Computed values

Calculations on Mo₂WNb in Fm3̄m with LAK yield a density of states within about 0.2 eV of the Fermi energy of 0.457 states/eV per atom and a Fermi velocity averaged over the Fermi surface of 7.320 10⁵ m/s.
With PBEsol+SOC, we obtain for Pb₂Si in Fm3̄m a density of states within about 0.2 eV of the Fermi energy of 0.441 states/eV per atom and a Fermi velocity averaged over the Fermi surface of 7.151 10⁵ m/s.
With PBEsol, we obtain for B2 AlIr in Pm3̄m (P = 2.5 GPa) (remark: doubtful) a density of states within about 0.2 eV of the Fermi energy of 0.258 states/eV per atom.
Calculations on TlY in Pm3̄m (at the lattice parameters of MgTl) with LDA yield a density of states within about 0.2 eV of the Fermi energy of 0.580 states/eV per atom and a Fermi velocity averaged over the Fermi surface of 3.160 10⁵ m/s.
With PBE, we obtain for Zn₃Ni in P4/mmm a density of states within about 0.2 eV of the Fermi energy of 0.362 states/eV per atom and a Fermi velocity averaged over the Fermi surface of 6.627 10⁵ m/s.
With PBEsol, we obtain for WP in P6̄m2 a density of states within about 0.2 eV of the Fermi energy of 0.377 states/eV per atom, a Fermi velocity averaged over the Fermi surface of 6.888 10⁵ m/s, a directionally averaged bare plasma frequency of 6.031 eV, an ab-plane unscreened plasma frequency of 5.640 eV, a c-axis Drude plasma frequency of 6.745 eV and a ρ_0λ averaged over transport directions of 10.24 10⁻¹⁶ Ω m².
Calculations on Ni3ZnN in Pm-3m with PBE yield a density of states within about 0.2 eV of the Fermi energy of 0.630 states/eV per atom.
Calculations on α-Ta (under biaxial strain of +1% in the (001) plane, other dimensions fixed) with PBE yield a density of states within about 0.2 eV of the Fermi energy of 1.382 states/eV per atom, a Fermi velocity averaged over the Fermi surface of 5.726 10⁵ m/s, a directionally averaged bare plasma frequency of 8.528 eV, an ab-plane unscreened plasma frequency of 8.488 eV, a c-axis Drude plasma frequency of 8.608 eV and a ρ_0λ averaged over transport directions of 4.380 10⁻¹⁶ Ω m². In experiments on unstrained Ta (Im-3m), the plasma energy is 7.2 eV (295 K, Drude fit) and the plasma energy is 6.2 eV.
With r2SCAN, we obtain for Nb a density of states within about 0.2 eV of the Fermi energy of 1.391 states/eV per atom and a Fermi velocity averaged over the Fermi surface of 6.071 10⁵ m/s.
Calculations on C15 Ru₂La with SCAN yield a density of states within about 0.2 eV of the Fermi energy of 1.165 states/eV per atom.
With PBEsol, we obtain for hcp Ag in P6₃/mmc (P = 4.5 GPa) a density of states within about 0.2 eV of the Fermi energy of 0.277 states/eV per atom, a Fermi velocity averaged over the Fermi surface of 13.35 10⁵ m/s, a directionally averaged bare plasma frequency of 9.202 eV, an ab-plane unscreened plasma frequency of 9.205 eV, a c-axis Drude plasma frequency of 9.196 eV and a ρ_0λ averaged over transport directions of 7.977 10⁻¹⁶ Ω m². As measured, Ag (Fm-3m) at ambient pressure has a plasma energy of 9.2 eV (Drude plasma energy), a plasma energy of 9.1 eV (300 K, infrared Drude fit) and a plasma energy of 9.02 eV (Drude fit to optical data).
Calculations on WC-type NbN with revPBE yield a density of states within about 0.2 eV of the Fermi energy of 0.112 states/eV per atom.
With PBE, we obtain for W₃Nb in Pm3̄m a density of states within about 0.2 eV of the Fermi energy of 1.424 states/eV per atom and a Fermi velocity averaged over the Fermi surface of 3.499 10⁵ m/s.
With PBE, we obtain for Pb in I4₁/amd a density of states within about 0.2 eV of the Fermi energy of 0.558 states/eV per atom.
Calculations on Pt with PBEsol yield a density of states within about 0.2 eV of the Fermi energy of 1.764 states/eV per atom, a Fermi velocity averaged over the Fermi surface of 4.378 10⁵ m/s, an arithmetic mean of the Voigt and Reuss shear moduli of 64.84 GPa, a polycrystalline Young's modulus (Hill) of 180.9 GPa, a single-crystal elastic constant C11 of 358.3 GPa and a single-crystal elastic constant C12 of 253.6 GPa. As measured, it has a shear modulus of 60.9 GPa (fcc, 298 K, annealed), a Young's modulus of 172 GPa (in tension), a C11 of 346.7 GPa (cubic, single crystal) and a C12 of 250.7 GPa (fcc, 298 K).
Calculations on LaPb3 in Pm-3m (at 2 GPa) with PBE yield a density of states within about 0.2 eV of the Fermi energy of 0.676 states/eV per atom.
Calculations on Pt₂Y in Fd3̄m with PBEsol yield a density of states within about 0.2 eV of the Fermi energy of 0.550 states/eV per atom, a directionally averaged bare plasma frequency of 3.721 eV and a ρ_0λ averaged over transport directions of 16.93 10⁻¹⁶ Ω m².
With r2SCAN, we obtain for MgCNi3 in Pm-3m (-3% biaxial strain in the (001) plane) a density of states within about 0.2 eV of the Fermi energy of 0.792 states/eV per atom, a directionally averaged bare plasma frequency of 3.584 eV, an ab-plane unscreened plasma frequency of 3.584 eV, a c-axis Drude plasma frequency of 3.585 eV, a ρ_0λ averaged over transport directions of 10.44 10⁻¹⁶ Ω m² and a product of resistivity and electron mean free path in the ab plane of 10.65 10⁻¹⁶ Ω m². In experiments on unstrained MgCNi3 (Pm-3m), the plasma energy is 2.11 eV (polycrystal, 300 K, Drude-Lorentz fit to infrared conductivity).
Calculations on Al (P = 20 GPa) with LDA yield a density of states within about 0.2 eV of the Fermi energy of 0.337 states/eV per atom, a Fermi velocity averaged over the Fermi surface of 14.78 10⁵ m/s, a directionally averaged bare plasma frequency of 12.50 eV and a ρ_0λ averaged over transport directions of 5.079 10⁻¹⁶ Ω m². Measurements on Al (Fm-3m) at ambient pressure find a plasma energy of 12.5 eV (Drude fit to optical data) and a product of resistivity and mean free path of 7.6 10⁻¹⁶ Ω m² (single crystal, by Fuchs' model, residual resistivity against thickness).
With PBEsol, we obtain for NiZr₂ in I4/mcm a density of states within about 0.2 eV of the Fermi energy of 1.027 states/eV per atom, a directionally averaged bare plasma frequency of 3.447 eV, an ab-plane unscreened plasma frequency of 3.569 eV, a c-axis Drude plasma frequency of 3.191 eV, a ρ_0λ averaged over transport directions of 11.69 10⁻¹⁶ Ω m² and a product of resistivity and electron mean free path in the ab plane of 11.18 10⁻¹⁶ Ω m².
Calculations on B2 RuTi in Pm-3m with r2SCAN yield a density of states within about 0.2 eV of the Fermi energy of 0.226 states/eV per atom and a Fermi velocity averaged over the Fermi surface of 7.437 10⁵ m/s.
With PBEsol, we obtain for SnV₃ in Pm3̄n (at the lattice parameters of Nb₃Sn) a density of states within about 0.2 eV of the Fermi energy of 1.662 states/eV per atom.
Calculations on Ir2RhPt in I4/mmm with PBEsol yield a density of states within about 0.2 eV of the Fermi energy of 1.255 states/eV per atom, a Fermi velocity averaged over the Fermi surface of 4.509 10⁵ m/s, an arithmetic mean of the Voigt and Reuss shear moduli of 179.9 GPa, a polycrystalline Young's modulus (Hill) of 458.6 GPa, a single-crystal elastic constant C11 of 535.2 GPa and a single-crystal elastic constant C12 of 235.5 GPa.
With WC, we obtain for NiCu in R-3m (on the lattice of PtCu) (remark: doubtful) a density of states within about 0.2 eV of the Fermi energy of 1.137 states/eV per atom and a DOS spin polarization near E_F of -54.89 %.
Calculations on Ti₂CSn MAX phase (+2% [0001] uniaxial strain) with PBEsol yield a density of states within about 0.2 eV of the Fermi energy of 0.479 states/eV per atom, a strain energy per atom of 4.343 meV atom⁻¹ and a stress along the uniaxial loading direction (positive for tension) of 4.599 GPa.
Calculations on ordered Ti₀.₇₅Zr₀.₂₅N in P6̄m2 with r2SCAN yield a density of states within about 0.2 eV of the Fermi energy of 0.330 states/eV per atom.
With rev-vdW-DF2, we obtain for SrAg2Ge2 in I4/mmm a density of states within about 0.2 eV of the Fermi energy of 0.313 states/eV per atom.
With LDA, we obtain for Nb₂Ti in P3̄m1 a density of states within about 0.2 eV of the Fermi energy of 1.424 states/eV per atom and a Fermi velocity averaged over the Fermi surface of 2.779 10⁵ m/s.
Calculations on rocksalt TaC in Fm3̄m (P = 2 GPa) with LDA yield a density of states within about 0.2 eV of the Fermi energy of 0.299 states/eV per atom and a Fermi velocity averaged over the Fermi surface of 10.00 10⁵ m/s.
Calculations on 3R-CaGe₂ with AM05 yield a density of states within about 0.2 eV of the Fermi energy of 0.186 states/eV per atom and a Fermi velocity averaged over the Fermi surface of 4.492 10⁵ m/s.
Calculations on rocksalt YS (+2% uniaxial deformation along [110], cell otherwise fixed) with PBEsol yield a density of states within about 0.2 eV of the Fermi energy of 0.449 states/eV per atom, a Fermi velocity averaged over the Fermi surface of 8.738 10⁵ m/s, a directionally averaged bare plasma frequency of 6.835 eV, a ρ_0λ averaged over transport directions of 9.967 10⁻¹⁶ Ω m², a strain energy per atom of 3.850 meV atom⁻¹ and a stress along the uniaxial loading direction (positive for tension) of 3.043 GPa.
With PBEsol, we obtain for Heusler GaNi₂Ti in Fm3̄m a density of states within about 0.2 eV of the Fermi energy of 0.830 states/eV per atom, a Fermi velocity averaged over the Fermi surface of 2.852 10⁵ m/s, an arithmetic mean of the Voigt and Reuss shear moduli of 58.69 GPa, a polycrystalline Young's modulus (Hill) of 159.3 GPa, a single-crystal elastic constant C11 of 219.1 GPa and a single-crystal elastic constant C12 of 169.6 GPa.